When rock-salt CaTe in Fm-3m is calculated with PET-OMAD-S (machine-learned potential), the formation energy is -1.66 eV per atom. When it is measured, the formation enthalpy is -263.6 kJ/mol (B1, 298.15 K). We ran DFT-LDA on BaGaGeH in P3m1, trigonal and found that its formation energy is -0.59 eV per atom. When SrGaSnH in P3m1 is calculated with DFT (PBEsol), the shear modulus (VRH average) is 33.79 GPa, the Hill-averaged Young's modulus is 80.79 GPa, the elastic stiffness coefficient c11 is 117.1 GPa, the elastic stiffness coefficient c12 is 29.25 GPa and the elastic stiffness coefficient c13 is 20.59 GPa. We ran r2SCAN meta-GGA on D022 TiAl₃ in I4/mmm, tetragonal and found that its DOS near EF (about ±0.2 eV) is 0.403 states/eV per atom, its average Fermi velocity is 5.004 10⁵ m/s, its ħω_p (directional average) is 4.412 eV, its Drude plasma frequency for light polarized in the basal plane is 4.551 eV, its Drude ħω_p (c-axis component) is 4.121 eV and its orientation-averaged ρλ product is 14.41 10⁻¹⁶ Ω m². When zinc-blende CdS (-1.5% biaxial strain in the (111) plane) is calculated with GLLB-SC, the electron effective mass is 0.17 m₀. Experiment gives unstrained CdS (wurtzite, P63mc) an electron mass of 0.21 m_e (300 K). When CsCl-type RuAl (+2.4% biaxial strain in the (001) plane) is calculated with SevenNet-0 (machine-learned potential), the E_strain is 10.50 meV atom⁻¹ and the mean in-plane normal stress in the tension-positive convention is 5.146 GPa. We ran vdW-DF-cx on HfPtSi in F-43m and found that its V/N is 18.7 A^3/atom. In the lab, HfPtSi (Pnma) shows a volume of 15.91 Å³/atom (diffraction). We ran PBE+D3(BJ) on HAlO2 in Pmn21 (+3% biaxial strain in the (001) plane) and found that its electron effective mass is 0.37 m₀.